Simulation summary

Pb$_4$InTe$_5$ (I4/mmm); r²SCAN; volume 34 Å³/atom
Al$_4$In$_2$N$_5$Sb (P3m1); rev-vdW-DF2; volume 14 Å³/atom
NiCo$_2$Si$_6$ (I4/mmm); PBEsol; volume 13 Å³/atom
InB2AlP4 (Amm2); PBE; volume 17 Å³/atom
IrSr$_2$O$_4$ (I4/mmm), at 4.5 GPa; r²SCAN; volume 14 Å³/atom [observed: IrSr2O4 (I41/acd) at ambient pressure: volume 13.89 Å³/atom (diffraction)]
AlGa$_3$P$_4$ (Pmm2); CHGNet 0.3.0 (machine-learned potential); volume 21 Å³/atom
GaAl$_5$As$_4$Sb$_2$ (P1), +2% biaxial strain in the (100) plane; PBE; volume 26 Å³/atom
cubic SnTe; AM05; volume 31 Å³/atom [observed: volume 31.11 Å³/atom (diffraction)]
MoReS2Te2 (P-6m2); PBE+D3(BJ); volume 21 Å³/atom
NbZrF$_6$ (Fm$\bar{3}$m), +3% biaxial strain in the (001) plane; PBE; volume 19 Å³/atom
A15 PbV$_3$; PET-OMAD-S (machine-learned potential); volume 15 Å³/atom [observed: volume 15.04 Å³/atom (diffraction)]
AuSbSSe (Amm2), at 0.5 GPa; PBEsol; volume 21 Å³/atom
Sc4AlN5 (Immm), +4.5% biaxial strain in the (001) plane; WC; volume 12 Å³/atom
β′-AgZn (Pm-3m), +1.5% uniaxial strain along [110]; PBE (remark: doubtful: the k-mesh, or the interpolation on it, may be too coarse); volume 16 Å³/atom [observed: unstrained AgZn (Pm-3m): volume 15.72 Å³/atom (diffraction)]
Sn$_3$HfO$_8$ (I$\bar{4}$2m), at 5 GPa; PBEsol; volume 11 Å³/atom
Pb$_2$SiC (Pmm2), -2.4% uniaxial strain along [001]; rev-vdW-DF2; volume 23 Å³/atom